Simulation summary

HSE06 run on alumina (Al2O3) [Cmc2_1], +3% equibiaxial strain in (001), other strain components zero finished: theoretical minimum direct band gap = 5.641 eV; vs experiment: unstrained Al2O3 (sapphire, R-3c): band gap 9.0 eV
PBEsol run on MgCd6Se6Te [R3m] finished: theoretical minimum direct band gap = 0.432 eV
PBE0@PBE run on NaLiS [P4/nmm] finished: theoretical minimum direct band gap = 4.917 eV
rVV10 run on MgLa2HfO6 [C2/m] finished: theoretical minimum direct band gap = 4.253 eV
evGW0@r2SCAN run on h-boron nitride [P6_3/mmc], +1.2% [1-100] uniaxial strain finished: theoretical minimum direct band gap = 6.567 eV; vs experiment: BN (hexagonal (layered), P63/mmc): smallest direct gap 6.42 eV (film, 300 K, photocurrent excitation spectroscopy)
evGW0@r2SCAN run on MgIn2SnN4 [I-42m], on the lattice of MgGa2SnN4 finished: theoretical minimum direct band gap = 1.892 eV
HSE06 run on CdPbGeO4 [Pmc2_1], biaxial ε∥ = -0.8%, (100) plane (remark: doubtful) finished: theoretical minimum direct band gap = 0.345 eV
r2SCANh run on ordered Si0.5Ge0.5O2 [P1], biaxial ε∥ = -0.5%, (100) plane finished: theoretical minimum direct band gap = 6.187 eV
r2SCAN run on KAgF2 [P6_3/mmc], biaxial ε∥ = +3%, (11-20) plane finished: theoretical minimum direct band gap = 2.475 eV
N12 run on Rb2NaAsF6 [Fm-3m] finished: theoretical minimum direct band gap = 4.947 eV
r2SCANh run on arsenic nitride (AsN) [Cm] finished: theoretical minimum direct band gap = 2.929 eV
DSH run on NaHF [C2/m] finished: theoretical minimum direct band gap = 13.29 eV
GW (G0W0 from HSE06) run on ordered Al0.75Ga0.25O [P1] finished: theoretical minimum direct band gap = 4.885 eV
HSE06 run on LiLuRuH6 [F-43m] finished: theoretical minimum direct band gap = 4.191 eV
r2SCAN0 run on indium niobate (InNbO4) [Cmmm] finished: theoretical minimum direct band gap = 4.764 eV
HSE06 run on LaBi2O4Br [P4/mmm], +0.8% [100] uniaxial strain finished: theoretical minimum direct band gap = 2.847 eV
HSE06 run on ordered In0.4Al0.6As0.6P0.4 [Imm2] finished: theoretical minimum direct band gap = 1.896 eV
HSE06 run on BaCu2GeSe4 [I222], biaxial ε∥ = +1.5%, (001) plane finished: theoretical minimum direct band gap = 1.341 eV, E_strain = 2.392 meV per atom, average in-plane normal stress (+ tensile, − compressive) = 0.961 GPa; vs experiment: unstrained BaCu2GeSe4 (P3121): optical gap 1.91 eV (at an unstated temperature)
HSE06 run on β-aluminum titanate finished: theoretical minimum direct band gap = 5.009 eV
TASK run on Rb2Zn2OSe2 [C2/m], -2% [100] uniaxial strain finished: theoretical minimum direct band gap = 3.900 eV
PBE0 run on AuCuF6 [R-3] (remark: doubtful) finished: theoretical minimum direct band gap = 1.381 eV
HSE06 run on In2SSe2 [I4_1md] finished: theoretical minimum direct band gap = 2.355 eV
B3PW91 run on CS2 [R-3c], at 8 GPa finished: theoretical minimum direct band gap = 3.077 eV
PBEsol run on Sn3GeO8 [Cmmm] finished: theoretical minimum direct band gap = 0.885 eV
HSE06 run on SrCaAsCl [R3m] finished: theoretical minimum direct band gap = 2.096 eV
r2SCAN+D3(BJ) run on ordered Mg0.4Zn0.6Se0.8Te0.2 [R3m], ε = -3.6% along [1-100], all other strain components zero finished: theoretical minimum direct band gap = 1.044 eV
HSE06 run on Li2GaRhO4 [P2/m] finished: theoretical minimum direct band gap = 3.564 eV, harmonic mean of the directional hole effective masses = 1.911 m_0, GH = 72.45 GPa, VRH Young's modulus = 185.3 GPa, Voigt-Reuss-Hill Poisson ratio ν_VRH = 0.279, polycrystalline longitudinal sound velocity = 6.414 km s⁻¹
HISS run on LiF2H [P6_3/mmc] finished: theoretical minimum direct band gap = 11.90 eV
HSE06 run on rock-salt gallium nitride [Fm-3m], +1% [001] uniaxial strain finished: theoretical minimum direct band gap = 3.970 eV; vs experiment: unstrained GaN (P63mc): band gap 3.39 eV (bulk)
r2SCAN0+SOC run on CsBaN3O6 [R3], using the CsCaN3O6 cell parameters finished: theoretical minimum direct band gap = 5.240 eV
LDA run on TeSe2 [C2] (remark: doubtful: it relaxed to a cell whose proportions differ from the given one's by over 8%) finished: theoretical minimum direct band gap = 0.065 eV
r2SCAN run on ScAlN2 [R3m], at 16 GPa finished: theoretical minimum direct band gap = 3.649 eV